Calculated properties

Formula; Symmetry; System; Theory; Calculated band gap E_g [eV]; expt.
wurtzite GaN; P6_3mc; -; GW (G0W0@PBE); 3.12; band gap = 3.36 eV (bulk)
rock-salt BaS; -; under biaxial strain of +0.75% in the (111) plane; PBEsol; 2.02; unstrained BaS (Fm-3m): band gap = 4.0 eV
AgCuAl2; Fm-3m; -; WC; 0.00; -
wurtzite ZnSe; -; -; optB88-vdW; 1.17; band gap = 2.8 eV (wurtzite, 300 K, direct)
BaSb2O6; P-31m; -; PBE+D3(BJ); 3.12; -
ordered Sc0.5Ga0.5N; R-3m; -; HSE06; 2.65; -
RuIrAgMo; P3m1; -; PBE; 0.00; -
GeO2; I41/amd; -; GW (G0W0@PBE); 4.56; GeO2 (rutile, P42/mnm): band gap = 4.6 eV (single crystal, spectroscopic ellipsometry)
zinc-blende GaP; F-43m; -; LDA; 1.43; band gap = 2.27 eV (zincblende, 300 K, indirect)
rock-salt HfN; Fm-3m; +3% uniaxial strain along [001], other dimensions held; r²SCAN; 0.00; unstrained HfN (Fm-3m): band gap = 0 eV (a metal, no gap)
NaSbF6; Fm-3m; uniaxial strain ε = -1.5% along [111]; PBEsol; 5.25; -
BaS3; P-42_1m; -3% biaxial strain parallel to (110), zero out-of-plane strain; PBE; 1.30; BaS3 (P-421m): optical gap = 2.6 eV (give or take 0.1, at room temperature, from a Tauc plot of transmittance, on a polycrystalline film)
half-Heusler TiCoSb; -; under biaxial strain of -1.2% in the (001) plane; HSE06; 1.49; -
WSiC2; R3m; -; PBEsol+SOC; 0.00; -
9R Li; R-3m; +2.25% shear strain between [11-20] and [0001]; r²SCAN; 0.00; unstrained Li (R-3m): band gap = 0 eV (a metal, no gap)
CaCN2; R-3m; under biaxial strain of -0.8% in the (0001) plane; GLLB-SC; 6.70; -